First-principles data

zinc scandium gallium oxide Zn3ScGaO6 (R3m, #160) by SevenNet-l3i5+D3(BJ) (machine-learned potential) → single-crystal elastic constant C44 40.92 GPa
CoPt2Ni9 intermetallic (P4/mmm, #123) by EAM (force field) → single-crystal elastic constant C44 109.2 GPa
ordered Sc0.75Ga0.25N (P4/mmm, #123) by DFT-PBEsol → single-crystal elastic constant C44 157.6 GPa, νH 0.212, longitudinal acoustic velocity (polycrystalline average) 9.080 km s⁻¹, polycrystalline shear wave velocity 5.488 km s⁻¹, Debye temperature (elastic) 816.3 K
Pr2SnAu2 intermetallic (P4/mbm, #127) by PET-OMat-S (machine-learned potential) → single-crystal elastic constant C44 29.22 GPa, νH 0.328, longitudinal acoustic velocity (polycrystalline average) 3.206 km s⁻¹, polycrystalline shear wave velocity 1.621 km s⁻¹, Debye temperature (elastic) 181.8 K
yttrium scandium indium nitride YScInN3 (I4mm, #107) by MACE-MPA-0 (machine-learned potential) → single-crystal elastic constant C44 109.4 GPa, νH 0.234, longitudinal acoustic velocity (polycrystalline average) 6.677 km s⁻¹, polycrystalline shear wave velocity 3.934 km s⁻¹, Debye temperature (elastic) 548.8 K
Ge1 S1 Se1 (P3m1, #156) by PBE+D3 → single-crystal elastic constant C44 8.48 GPa, νH 0.268
aluminum gallium nitride AlGa2N3 (P-3m1, #164) by MACE-MPA-0 (machine-learned potential) → single-crystal elastic constant C44 105.9 GPa, νH 0.255, longitudinal acoustic velocity (polycrystalline average) 7.870 km s⁻¹, polycrystalline shear wave velocity 4.513 km s⁻¹, Debye temperature (elastic) 710.6 K
lead niobium zirconium oxide Pb2NbZrO6 (P4/mmm, #123) by SevenNet-l3i5 (machine-learned potential) → single-crystal elastic constant C44 40.49 GPa, νH 0.331, longitudinal acoustic velocity (polycrystalline average) 5.357 km s⁻¹, polycrystalline shear wave velocity 2.692 km s⁻¹, Debye temperature (elastic) 369.2 K
cubic zirconium mononitride by DFT-PBE → single-crystal elastic constant C44 120.6 GPa, νH 0.248, longitudinal acoustic velocity (polycrystalline average) 7.932 km s⁻¹, polycrystalline shear wave velocity 4.594 km s⁻¹, Debye temperature (elastic) 660.5 K [measured: C44 = 138 GPa (295 K, neutron scattering), Poisson's ratio = 0.22 (sound velocity), Debye temperature = 515 K (calorimetric, heat capacity)]
Bi1 Lu1 O1 S2 (P4/nmm, #129) by MACE-MPA-0+D3(BJ) (machine-learned potential) → single-crystal elastic constant C44 7.28 GPa, νH 0.344
Ru4Pt (P-3m1) by PET-OMat-S (machine-learned potential) → single-crystal elastic constant C44 63.20 GPa, νH 0.325, longitudinal acoustic velocity (polycrystalline average) 5.521 km s⁻¹, polycrystalline shear wave velocity 2.811 km s⁻¹, Debye temperature (elastic) 387.8 K
2H-SnS2 (P-3m1) by PET-OMAD-S+D3(BJ) (machine-learned potential) → single-crystal elastic constant C44 16.19 GPa, νH 0.254